First-principles data

formula & symmetry & system & functional & remark & result & measured \\
\hline
Sb$_{2}$SeTe$_{2}$ & - & neutral $\mathrm{V_{Sb}}$ center (next to 3 Se and 3 Te) in a sheet, 35-atom host supercell & DFT-PBEsol & doubtful & work function 5.51 eV & - \\
Mg2SnSiN4 & I-4 & - & BLYP & - & calculated widest gap near the Fermi level 2.294 eV; calculated gap between filled and empty levels 2.294 eV & - \\
InGaSe3 & R3m & sheet, 2 layers & DFT (LDA) & doubtful & density of states within about 0.2 eV of the Fermi level 0.072 states/eV per atom & - \\
tetragonal Hf$_{2}$ZrTiO$_{8}$ & I$\bar{4}$2m, No. 121 & neutral $\mathrm{V_{Hf}}$ center, 24-atom cell, chemical potentials of the pure elements & MACE-MPA-0 (machine-learned potential) & - & defect formation energy 15.86 eV & - \\
monoclinic Sc$_{2}$InAlN$_{4}$ & C2/m, No. 12 & (010) facet, t$_{film}$ = 6.4 Å & DFT-PBE & - & electron affinity 3.47 eV & - \\
vacancy-ordered double perovskite Rb$_{2}$SnCl$_{6}$ & - & - & r²SCAN+D3(BJ)-ATM & - & energy of formation -1.82 eV per atom & formation enthalpy -1529 kJ/mol (powder, 298 K, solution calorimetry) \\
trigonal ordered AlP$_{0.5}$As$_{0.5}$ & P3m1, No. 156 & (11$\bar{2}$0) facet, t$_{film}$ = 5.9 Å & DFT (LDA) & - & mean distance to the nearest neighbour 2.349 Å; distance between the film's outermost nuclei 4.423 Å; shortest distance between two atoms 2.299 Å & - \\
cubic ordered Hf$_{0.5}$Zr$_{0.5}$W$_{2}$ & F$\bar{4}$3m, No. 216 & $\mathrm{Ta_{W}}$ center, site fraction 1/16 & DFT-PBE & - & density of states within about 0.4 eV of the Fermi level 0.509 states/eV per atom & - \\
tetragonal ZrSnTe & P4/nmm, No. 129 & neutral $\mathrm{Te_{Zr}}$ center, 24-atom host supercell & DFT (LDA) & - & mean outward shift of the defect site's first shell of neighbours 0.099 Å; largest shift of a host atom 0.156 Å & - \\
monoclinic CuCrBr$_{4}$ & P2/m, No. 10 & - & HSEsol & - & largest spin moment on one atom 3.015 μB & - \\
monoclinic Ge$_{2}$Sb$_{2}$Te$_{5}$ & Cm, No. 8 & (010) facet, t$_{film}$ = 12.2 Å & DFT-HSE06 & - & calculated smallest direct gap 0.817 eV & bulk Ge2Sb2Te5 (hexagonal, P-3m1): optical gap 0.5 eV \\
GaSn & - & thin film exposing the (100) face, roughly 11 angstroms thick & DFT-PBE & - & density of states within about 0.2 eV of the Fermi level 0.503 states/eV per atom & - \\
α-LiAlO$_{2}$ & R$\bar{3}$m, No. 166 & neutral $\mathrm{V_{Al}}$ center, 64-atom host supercell & HSEsol & - & calculated widest gap near the Fermi level 6.909 eV; calculated gap between filled and empty levels 0.491 eV; net spin moment of the cell 3 μB; largest spin moment on one atom 0.394 μB & - \\
D019 Mg$_{3}$Sn & - & (0001) facet, t$_{film}$ = 12.8 Å & DFT (LDA) & - & surface energy 0.59 J/m² & - \\
rhombohedral Hf$_{2}$NP & R$\bar{3}$m, No. 166 & - & DFT-PBE & - & density of states within about 0.4 eV of the Fermi level 0.256 states/eV per atom & - \\
triclinic ordered SnS$_{1.5}$Se$_{0.5}$ & P$\bar{1}$, No. 2 & neutral $\mathrm{S_{i}}$ center, 24-atom host supercell & SCAN & - & calculated widest gap near the Fermi level 0.512 eV; calculated gap between filled and empty levels 0.512 eV & - \\
CaAl2Si2 & P-3m1 & (11-20) surface, 8.3 Å film & DFT (LDA) & - & electron affinity 3.64 eV & - \\
HgZnSeTe & R3m & - & DFT-PBE & - & lattice constant a 4.369 Å; lattice constant c 21.70 Å; density 6.561 g/cm³; mean distance to the nearest neighbour 2.641 Å; shortest distance between two atoms 2.611 Å & - \\
BiSbSTe2 & Pm & (010) surface, 6.3 Å film & DFT (LDA) & - & surface energy 0.52 J/m² & - \\
monoclinic TaSbO$_{5}$ & Pm, No. 6 & $\mathrm{W_{Sb}}$ center, site fraction 1/4 & DFT-PBE & doubtful & substitution energy -3.24 eV & - \\
TiN & - & (001) facet, t$_{film}$ = 6.4 Å & MEAM (force field) & - & surface energy 1.31 J/m² & - \\
hexagonal La$_{2}$O$_{3}$ & P$\bar{3}$m1, No. 164 & (11$\bar{2}$0) facet, t$_{film}$ = 7.8 Å & DFT-PBEsol & - & mean distance to the nearest neighbour 2.291 Å; distance between the film's outermost nuclei 5.949 Å; shortest distance between two atoms 2.213 Å & - \\
In3Ga2AlP6 & P3m1 & neutral P vacancy (site 5 of 6), 36-atom cell & DFT-r2SCAN & - & calculated gap between filled and empty levels 0.000 eV & - \\
triclinic RbAgIn$_{2}$Br$_{8}$ & P$\bar{1}$, No. 2 & - & PET-OMat-S+D3(BJ) (machine-learned potential) & - & elastic Debye temperature 144.2 K & - \\
trigonal Ta$_{2}$TiC$_{3}$ & P$\bar{3}$m1, No. 164 & $\mathrm{B_{C}}$ center (next to 3 Ta and 3 Ti), site fraction 1/12 & DFT-PBE & - & substitution energy 0.39 eV & - \\
alpha-quartz-type GaAsO$_{4}$ & P3$_{1}$21, No. 152 & - & MACE-MPA-0 (machine-learned potential) & - & volume 15.1 Å³ per atom & volume 13.61 Å³/atom (173 K, diffraction) \\
MgZn2S3 & R3m & neutral S vacancy (next to 1 Mg and 3 Zn), 24-atom cell & PBE0@PBE & - & calculated widest gap near the Fermi level 2.652 eV; calculated gap between filled and empty levels 2.652 eV & - \\
tetragonal YSi$_{2}$TaO$_{8}$ & I$\bar{4}$m2, No. 119 & neutral $\mathrm{V_{O}}$ center (site 2 of 2), 36-atom cell, chemical potentials of the pure elements & DFT-PBE & - & defect formation energy 5.18 eV & - \\
orthorhombic ordered In$_{0.2}$Ga$_{0.8}$As & Imm2, No. 44 & - & DFT-PBE & - & lattice constant a 4.126 Å; lattice constant b 20.65 Å; lattice constant c 5.835 Å; density 5.133 g/cm³; mean distance to the nearest neighbour 2.505 Å; shortest distance between two atoms 2.489 Å & - \\
TiIrO4 & Cmmm & - & MACE-MPA-0 (machine-learned potential) & - & lowest optical phonon at the zone centre (negative if imaginary) -174.8 cm⁻¹ & - \\
hydrophilite (CaCl$_{2}$) & - & (010) facet, t$_{film}$ = 16.0 Å & DFT-r2SCAN & - & ionization potential 8.14 eV & - \\
trigonal ordered CdS$_{0.5}$Se$_{0.5}$ & P3m1, No. 156 & (11$\bar{2}$0) facet, t$_{film}$ = 4.3 Å & PBE+D3(BJ) & - & surface energy 0.44 J/m² & - \\